[r²SCAN] Ni3SO6 in R3, no spin: calculated E_gap = 0.00 eV
[vdW-DF-cx] monoclinic N4 Nb1 Ta1 Ti2 in P2/m: density of states N(E) averaged over approximately EF ± 0.2 eV = 0.422 states/eV per atom
[SevenNet-0 (machine-learned potential)] tetragonal Ga2 Lu1 O6 Y1 in P4/mmm: lowest optical phonon frequency at Γ (imaginary shown as negative) = -322.0 1/cm
[HSE06@PBE] zirconium disulphide (ZrS2), nanosheet: EA = 4.81 eV
[r2SCAN+D4] trigonal ordered Cd0.25Zn0.75S in P3m1, +0.75% (10-10) biaxial strain: calculated smallest direct gap = 2.060 eV [measured: Cd0.25Zn0.75S (alloy, P63mc): band gap = 3.2 eV (film, optical absorption)]
[MACE-MPA-0+D3(BJ) (machine-learned potential)] orthorhombic Bi1 Cl2 Cu1 Te1 in Cmcm: enthalpy of formation = -0.56 eV atom⁻¹
[PBE] trigonal C3 W2 Zr1 in P-3m1: density of states N(E) averaged over approximately EF ± 0.2 eV = 0.460 states/eV per atom
[SevenNet-l3i5 (machine-learned potential)] tetragonal Al1 Co2 Ta1 in P4/mmm (remark: doubtful: it relaxed to a cell whose proportions differ from the given one's by over 8%): lowest optical phonon frequency at Γ (imaginary shown as negative) = 111.2 1/cm
[r²SCAN] gamma-elemental iron (remark: not the ground state): magnetization M = 2.85 μB per atom [measured: Fe (fcc, Fm-3m): saturation moment per atom = 2.5 μB (film, metastable fcc, epitaxial, high-spin, lattice constant 3.65 A)]
[MEAM (force field)] Cu3Au-type PtNi3, under 4 GPa pressure: average volume per atom = 11.7 A^3/atom
[EAM (force field)] Pd2Pt3 in I4/mmm: lowest optical phonon frequency at Γ (imaginary shown as negative) = 65.73 1/cm
[PET-MAD-S 1.6+D3(BJ) (machine-learned potential)] rhombohedral ordered In0.8Al0.2As in R3m (remark: without LO-TO splitting): highest Γ-point phonon frequency = 369 1/cm
[MACE-MPA-0 (machine-learned potential)] CdZn3Se2Te2 in Pm: lowest optical phonon frequency at Γ (imaginary shown as negative) = 38.88 1/cm
[LDA] hexagonal Se4 Ta1 W1 in P-6m2: density of states N(E) averaged over approximately EF ± 0.2 eV = 0.434 states/eV per atom
[PBEsol] tetragonal Al2 La1 O6 Y1 in I-42m, under uniaxial strain of +2.4% in the [110] direction: unit-cell parameter a = 5.311 Å, unit-cell parameter c = 7.498 Å, volumetric mass density = 5.936 g/cm^3, mean nearest-neighbour distance = 1.996 Å, shortest Y–neighbor distance in the first coordination shell = 2.326 Å, longest Y–neighbour distance in the first coordination sphere = 2.655 Å
[PBEsol] monoclinic Na1 O2 V1 in C2/m, +1.6% (100) biaxial strain: average volume per atom = 10.2 A^3/atom
[PET-MAD-S 1.6+D3(BJ) (machine-learned potential)] ferroelectric lithium metaniobate in R3c, +2% strain along [11-20], no Poisson relaxation: energy difference ΔE with respect to the unstrained lattice = 2.475 meV per atom, σ_uniaxial (tensile > 0) = 3.742 GPa
[SCAN] cubic Ag2O in Pn-3m, -0.5% biaxial strain in the (001) plane: average volume per atom = 17.7 A^3/atom [measured: unstrained Ag2O (Pn-3m): volume = 17.50 Å³/atom (diffraction)]
[MS2] Mo2SSe3 in P-3m1, P-3m1 order with 5% unlike pairs: calculated E_gap = 0.50 eV
[PBE] S1 Se1 W1, nanosheet, biaxial strain ε∥ = +1.2% (remark: doubtful): VBM depth below vacuum = 5.58 eV
[PBEsol] rhombohedral ordered Hf0.2Zr0.8O2 in R-3m, under 20 GPa pressure: average volume per atom = 10.1 A^3/atom
[AM05] tetragonal Cd1 K1 Sb1 in P4/nmm, under uniaxial strain of -0.75% in the [110] direction (remark: doubtful): lowest optical phonon frequency at Γ (imaginary shown as negative) = 35.26 1/cm
[SevenNet-0 (machine-learned potential)] trigonal Cd2 S2 Se1 Zn1 in P3m1, +0.75% (0001) biaxial strain: average volume per atom = 25.5 A^3/atom
[Stillinger-Weber (force field)] trigonal Cd2 S3 Zn1 in P3m1: bulk modulus B0 = 74 GPa
[Stillinger-Weber (force field)] MoSe2, sheet: average in-plane Young's modulus of the sheet = 103.3 N/m
[HSE06] orthorhombic Hf1 O8 Ti2 V1 in Pmmm, sheared by +5.4% between the [010] and [001] axes: magnetization M = 0.08 μB per atom
[MACE-MPA-0 (machine-learned potential)] monoclinic Ge1 O8 Si2 Sn1 in C2: bulk modulus B0 = 18 GPa
[rev-vdW-DF2] α-GeSe in Pnma, -1.5% uniaxial strain along [001]: effective mass of electrons = 0.23 m₀
[PET-OMAD-S (machine-learned potential)] tetragonal Hf1 P1 Rh1 Si1 in P4/nmm: enthalpy of formation = -0.84 eV atom⁻¹
[PBEsol] cubic caesium hexachlorogermanate (Cs2GeCl6) in Fm-3m, -1.5% (001) biaxial strain: static dielectric constant ε0 = 5.7
[PBEsol] monoclinic Co8 Pd1 Ru1 in P2/m: average volume per atom = 11.2 A^3/atom
[PBEsol] Au2TiCO in Amm2: degree of spin polarisation around EF = 0.26 %, maximum spin magnetic moment on a single atom = 0.119 μ_B